Computed values

Formula & Symmetry & Case & lab value & Functional & Remark & Result \\
\hline
C15 ScAl$_{2}$ & Fd$\bar{3}$m & neutral Sc vacancy, supercell size: 24 atoms, chemical potential limit: Sc-rich & - & PBEsol & - & formation energy 2.57 eV \\
Ti$_{2}$F$_{3}$I$_{3}$ & Amm2 & - & - & PBEsol+DMFT & - & largest lasting moment of a d shell in the paramagnet 0.505 μB; largest instantaneous moment of a d shell 1.388 μB \\
(100) SrRhGe$_{3}$ surface & I4mm & film thickness 8.8 Å & - & r²SCAN & - & density of states within about 0.2 eV of the Fermi level 0.552 states/eV per atom \\
YPtGa$_{4}$ & Cmcm & - & - & r²SCAN & - & formation energy -0.71 eV per atom \\
HfPd$_{2}$Au$_{6}$ & C2/m & - & - & r²SCAN & - & volume 17.1 Å³ per atom \\
Cs$_{2}$KMoBr$_{3}$Cl$_{3}$ & Fmm2 & - & - & optPBE-vdW & - & volume 34.8 Å³ per atom \\
MnCr$_{2}$TeO$_{8}$ & Cmmm & neutral Mn on the Cr site, 24-atom supercell & - & r²SCAN & not the ground state & mean outward shift of the defect site's first shell of neighbours -0.026 Å; largest shift of a host atom 0.043 Å \\
ordered In$_{0.75}$Ga$_{0.25}$As & Amm2 & - & - & r2SCAN+D3(BJ) & doubtful: it includes the strain energy of another functional's geometry & formation energy -0.29 eV per atom \\
(11$\bar{2}$0) ThCu$_{2}$P$_{2}$ surface & P$\bar{3}$m1 & film thickness 7.9 Å & - & HSE12s & - & theoretical band gap 0.78 eV \\
Ta$_{2}$RuAl$_{3}$ & P6$_{3}$/mmc & neutral Ru vacancy, 36-atom cell, μ$_{i}$ = μ$_{i}$(pure element) & - & PBEsol & - & formation energy 2.47 eV \\
Li$_{8}$ZnCdN$_{4}$ & P2/m & - & - & PET-OMat-S (machine-learned potential) & - & elastic Debye temperature 549.7 K \\
In2STe2 & Fdd2 & neutral In-on-Te antisite, 30-atom cell & - & HSE06 & - & theoretical widest gap near the Fermi level 0.480 eV; theoretical gap between filled and empty levels 0.000 eV \\
Cs$_{2}$KRbTe$_{6}$ & Cm & - & - & r²SCAN & doubtful & hole mass (harmonic mean over directions) 1.235 m_e \\
Ta$_{4}$N$_{5}$ & I4/m & - & a = 6.835, c = 4.272 Å & r²SCAN & - & lattice constant a 6.877 Å; lattice constant c 4.268 Å \\
(100) LaCo$_{2}$SiP surface & I4mm & film thickness 7.9 Å & - & PBEsol & - & density of states within about 0.2 eV of the Fermi level 0.624 states/eV per atom; largest spin moment on one atom 0.000 μB \\
Hf$_{2}$IrSi$_{2}$ & C2/m & - & - & r²SCAN & - & lattice constant a 8.808 Å; lattice constant b 8.806 Å; lattice constant c 4.164 Å \\
Pd8SnAs2 & P-1 & Au substituting for Pd (13-fold site), 1 in 24 & - & rMS-RPBEl & - & density of states within about 0.4 eV of the Fermi level 0.384 states/eV per atom \\
Mg$_{2}$SiGeO$_{6}$ & C2/m & - & - & vdW-DF-cx & doubtful: it includes the strain energy of another functional's geometry & energy of mixing from MgSiO3 and MgGeO3 in the Cmcm structure 11.65 meV/atom \\
NiTe & R3m & Se substituting for Te, 1 in 15 & - & mBEEF & doubtful: it includes the strain energy of another functional's geometry & substitution energy 0.17 eV \\
(100) Mn$_{3}$Al$_{2}$B$_{2}$ surface & Cmmm & film thickness 7.1 Å & - & PBEsol & - & mean distance to the nearest neighbour 2.113 Å; distance between the film's outermost nuclei 5.936 Å; shortest distance between two atoms 1.733 Å \\
Ba3CaRh2O9 & P-3m1 & - & - & r2SCAN+rVV10 & - & density of states within about 0.4 eV of the Fermi level 0.306 states/eV per atom; spin polarisation near the Fermi level -83.94 %; largest spin moment on one atom 0.985 μB \\
VNiGa$_{2}$ & P4/mmm & - & - & vdW-DF3-opt1 & - & density of states within about 0.2 eV of the Fermi level 0.528 states/eV per atom; mean Fermi velocity 3.493 10⁵ m/s \\
Ta2Nb5 & C2/m & neutral Ta vacancy, 28-atom cell & - & r²SCAN & - & density of states within about 0.4 eV of the Fermi level 1.281 states/eV per atom \\
Pd$_{5}$Cu$_{5}$B$_{2}$ & F$\bar{4}$3m & substitutional C impurity at the B site, 1/4 substitution & - & r²SCAN & - & lattice constant a 10.51 Å; mean distance from the doped site to its 6 nearest neighbours 2.142 Å; change in volume per atom -0.170 % \\